DFT results

formula & space group & system & functional & remark & result & measured \\
\hline
FeCo$_2$Pt & Pmm2 & +1.6% uniaxial strain along [010] & LDA (VWN) & - & total magnetic moment per atom 1.54 μB/atom & - \\
gallium phosphide & R-3m & - & AM05 & doubtful: it includes the strain energy of another functional's geometry & heat of formation -0.28 eV atom⁻¹ & GaP (zincblende, F-43m): formation enthalpy = -102.5 kJ/mol (300 K) \\
titanium orthosilicate & P2 & -2.4% uniaxial strain along [010] & SevenNet-0 (machine-learned potential) & - & atomic volume 16.6 Å3/atom & - \\
ordered SnSi$_{1.5}$Ge$_{0.5}$P$_4$ & Pm & - & DFT (PBEsol) & - & heat of formation 0.12 eV atom⁻¹ & - \\
Fe$_2$Co$_3$Pt & Cmmm & -1.6% biaxial strain in the (100) plane & DFT (PBEsol) & - & DOS near E$_F$ (about ±0.2 eV) 0.853 states/eV per atom; spin polarisation in the vicinity of the Fermi level -58.38 %; largest single-site spin moment (m$_{max}$) 2.688 μB; E$_{strained}$ − E$_{unstrained}$ 9.236 meV per atom; half-trace of the in-plane stress tensor (compression negative) -8.080 GPa & - \\
Sr2SnZrO6 & P4/mmm & - & rigid-ion Morse (force field) & - & atomic volume 14.0 Å3/atom & - \\
ordered SnS$_{1.5}$Se$_{0.5}$ & Cm & +1.5% biaxial strain in the (100) plane, other dimensions held & PBE+D3(BJ) & - & wavenumber of the lowest-lying optical phonon at the Brillouin zone centre (negative if imaginary) 65.51 1/cm & - \\
CuRhO$_2$ & R-3m & at 6 GPa & DFT (PBE) & - & atomic volume 10.7 Å3/atom & CuRhO2 (R-3m) at ambient pressure: volume = 11.71 Å³/atom (diffraction) \\